compound, symmetry, case, method, result, experiment
Ag1 Al1 O2, "P6₃/mmc, hexagonal", (112̄0) in-plane biaxial strain of +2.4%, hybrid DFT (HSE06), a 2.933 Å; c 12.51 Å; theoretical density 6.053 g/cm^3; avg. NN distance rNN 1.982 Å; minimum first-shell coordination distance d_min of Al 1.924 Å; longest Al–X distance (X = first-shell neighbor) 1.971 Å, "unstrained Ag1 Al1 O2 (P63/mmc): a = 2.896, c = 12.219 Å (structure determination)"
Ag2 Al1, "Cmmm, orthorhombic", +0.5% [010] uniaxial strain, DFT (r2SCAN), a 4.191 Å; cell length b 12.54 Å; c 3.761 Å; theoretical density 8.155 g/cm^3; avg. NN distance rNN 2.783 Å; minimum first-shell coordination distance d_min of Al 2.771 Å, "unstrained Ag2 Al1 (Mg type (hP2), P63/mmc): density = 8.12 g/cm³"
Ga2 In4 La1 Pt1, "P4/mmm, tetragonal", (001) in-plane biaxial strain of +1.5%, DFT (r2SCAN), a 4.661 Å; c 8.559 Å; theoretical density 8.330 g/cm^3; avg. NN distance rNN 2.774 Å; minimum first-shell coordination distance d_min of Ga 2.392 Å; longest Ga–X distance (X = first-shell neighbor) 2.392 Å, -
Cu1 Fe2 Zr3, "Cmmm, orthorhombic", (001) in-plane biaxial strain of +2%, DFT (r2SCAN), a 4.633 Å; cell length b 13.85 Å; c 3.111 Å; theoretical density 7.466 g/cm^3; avg. NN distance rNN 2.745 Å; minimum first-shell coordination distance d_min of Cu 2.791 Å, -